Simulation summary

Calculations on Zn₂Ba₂AsSbF₂ (space group P4mm) (-1.5% uniaxial strain along [100]) with r2SCAN (remark: without LO-TO splitting) yield a top zone-centre optical mode of 264 cm^-1.

With RPA@r2SCAN, we obtain for WC-type HfS (space group P6̄m2) a formation energy from the elements of -1.71 eV per atom.

With HSE06, we obtain for ZnAg₂SiS₃Se (space group Cm) (on the lattice of Ag2CdSiS3Se) an average nearest-neighbor distance of 2.326 Å and a mean distance d_avg of the 4 nearest atoms from the Zn site of 2.498 Å.

Calculations on CdMg3Se4 (space group R-3m) with DD-RSH-CAM yield a calculated band gap of 2.21 eV.

With SCAN, we obtain for In₄N₃Sb (space group R3m) (remark: doubtful: it includes the strain energy of another functional's geometry) a formation energy from the elements of 0.05 eV per atom.

With r2SCAN, we obtain for tetragonal PbBaO₃ (+2% biaxial strain in the (100) plane, other dimensions held) a strain energy per atom of 10.26 meV per atom and an average in-plane stress (tensile positive) of 4.932 GPa.

With MS-PBEl, we obtain for Ni₂B (space group I4/mcm) a volume of 8.5 Å3/atom. Measurements on it find a volume of 8.82 Å³/atom (diffraction).

With PBEsol, we obtain for ZrSi2-type HfGe₂ (-1.5% biaxial strain in the (001) plane) a volume of 17.1 Å3/atom. In the lab, unstrained HfGe2 (Cmcm) shows a volume of 18.03 Å³/atom (diffraction).

Calculations on In5P4Sb (space group I-4m2) (-3% biaxial strain in the (001) plane) with LDA yield a strain energy per atom of 13.72 meV per atom and an average in-plane stress (tensile positive) of -2.841 GPa.

With r2SCAN, we obtain for CdBa₃N₂O (space group P4/mmm) (remark: doubtful) a hole effective mass mh* harmonically averaged over directions of 0.702 m0.

With r2SCANh, we obtain for InS (space group R3m) (on the lattice of InSe) a calculated smallest direct gap of 1.343 eV. Measurements on unstrained InS (orthorhombic, Pnnm) find a smallest direct gap of 2.58 eV (single crystal, 10 K, optical absorption).

With r2SCAN, we obtain for TiS (space group P6₃/mmc) a formation energy from the elements of -1.61 eV per atom. In experiments on it, the formation enthalpy is -65 kcal/mol (298 K).

With PBEsol, we obtain for PtMn (space group Pmma) a D(E) averaged from about 0.4 eV below to about 0.4 eV above EF of 0.642 states/eV per atom, a highest Gamma-point phonon wavenumber of the calculated cell of 244.0 cm^-1 and a max. atomic spin moment ms of 3.356 μ_B. In experiments on PtMn (P4/mmm), the ordered moment is 4.3 μB (for Mn, neutron diffraction).

Calculations on FeCeGe₃ (space group I4mm) (at 5 GPa) with PET-OMat-S (machine-learned potential) yield a volume of 17.5 Å3/atom.

With BLYP, we obtain for ordered Sn₀.₃₇₅Si₀.₆₂₅ (space group R3m) (at 4 GPa) a volume of 25.8 Å3/atom.

Calculations on HfCs₂Br₅I (space group I4mm) (-2% uniaxial strain along [110]) with r2SCAN yield a volume of 38.3 Å3/atom.